DFT results

AlB3N4 (Imm2, #44), at 1.5 GPa / rev-vdW-DF2 / calculated band gap 2.28 eV
Cd6SSe3Te2 (P3m1, #156) / HSE03 / calculated band gap 0.00 eV
HfZrO3Te, sheet, +2% uniaxial strain along a shortest lattice vector / HSE06@PBE / calculated band gap 1.14 eV
kotulskite (PdTe) / WC / calculated band gap 0.00 eV [experiment: band gap 0 eV (a metal, no gap)]